Calculated properties

At the r²SCAN+rVV10 level, Tl2SiSe3 in No. 2 shows an ε_s of 19.4.

According to PBEsol, Li5NiCuSi2 in P3m1 has an atomic volume of 12.7 Å³ per atom.

According to PBE, RhAsO in No. 31 has an atomic volume of 14.1 Å³ per atom.

At the r2SCAN level, Mo2GaAlB2 in No. 38 shows a calculated electronic band gap of 0.00 eV.

At the PBEsol level, LaReSi2 in No. 63 shows an enthalpy of formation of -0.57 eV per atom.

At the r²SCAN+rVV10 level, PdBr2F in No. 71 shows a photon-energy span of the optically clear window above the lowest-lying plasmon mode of 3.56 eV, a spectral width of the hyperbolic region of 0.90 eV, a CIELAB chroma of 2, a L* colour parameter of 74, an a* (redness/greenness) of -2 and a colour coordinate b* of 0.00.

At the r2SCAN level, LiTlSe in No. 62 shows an atomic volume of 23.6 Å³ per atom.

According to r2SCAN, Fe2VGa in No. 225 has a square root of the Fermi-surface average of v_F² of 3.67 10⁵ m/s.

At the r²SCAN+rVV10 level, CaLu2Se4 in No. 10 shows a net spin moment of 0.00 Bohr magnetons per atom.

At the r2SCAN level, Li2CuSn2 in I41/amd shows a redness minus yellowness (a* − b*) of 14.

At the r2SCAN level, TlGa(BO3)2 in P312 shows an atomic volume of 10.1 Å³ per atom.

At the PBE+D3 level, Sb2Br3Cl3 in R3 shows an effective hole mass m_h* along the direction of largest mass of 0.62 mₑ, a density of states effective mass of holes m_dh of 0.58 mₑ, a separation ΔE between the top valence band and the next lower band at the hole band edge of 0.78 eV, a smallest separation ΔE_min to the next band for near-edge hole states of 0.68 eV, a mean effective mass ratio max(m_e*, m_h*)/min(m_e*, m_h*) of 1.35 and an average effective mass of the heavier carrier of 0.83 mₑ.

According to r2SCAN, Fe3AuN in Pm-3m has a square root of the Fermi-surface average of v_F² of 3.18 10⁵ m/s and a majority-minus-minority spin difference in the squared Drude plasma frequency Δ(ω_p²) of 2.1 eV².

According to isotropic Eliashberg theory in PBEsol, BaMgHg in No. 129 has a superconducting T_c within the isotropic approximation to Eliashberg theory of 0.3 K.

According to r²SCAN+D4, niobium triiodide in No. 193 has an atomic volume of 37.6 Å³ per atom.

At the r²SCAN+rVV10 level, TaSbO4 in No. 9 shows a crystal density of 7.53 g/cm³, an energy relative to competing phases of 7 meV atom⁻¹ and an E_coh per atom of 6.22 eV per atom. Measurements on TaSbO4 (stibiotantalite, Pna21) find a density of 7.46 g/cm³.

At the r²SCAN+rVV10 level, CsGaS2-mC16 shows an atomic volume of 30.2 Å³ per atom. Experiment gives it a volume of 30.83 Å³/atom (diffraction).

According to r2SCAN, bismuth oxyiodate in No. 29 has an ε_inf of 5.28.

According to optB86b-vdW, TlIn3Br4 in Pmmn has an enthalpy of formation of -0.73 eV per atom.

According to r2SCAN, CaAlSnN3 in No. 160 has a crystal density of 5.10 g/cm³, an energy relative to competing phases of 138 meV atom⁻¹ and an E_coh per atom of 4.69 eV per atom.

At the r²SCAN+rVV10 level, NbMoTe2I2 in No. 44 shows an enthalpy of formation of -0.45 eV per atom.

At the r2SCAN level, LiYPtGe in No. 216 shows a net spin moment of 0.00 Bohr magnetons per atom.

According to r2SCAN, LiPd2H in No. 164 has a calculated electronic band gap of 0.00 eV.

At the r²SCAN, for the best-conducting or the mean polarisation level, CoSbTe in No. 31 shows an interband onset energy (interband ε₂ = 1, best-conducting or average polarisation) of 0.57 eV.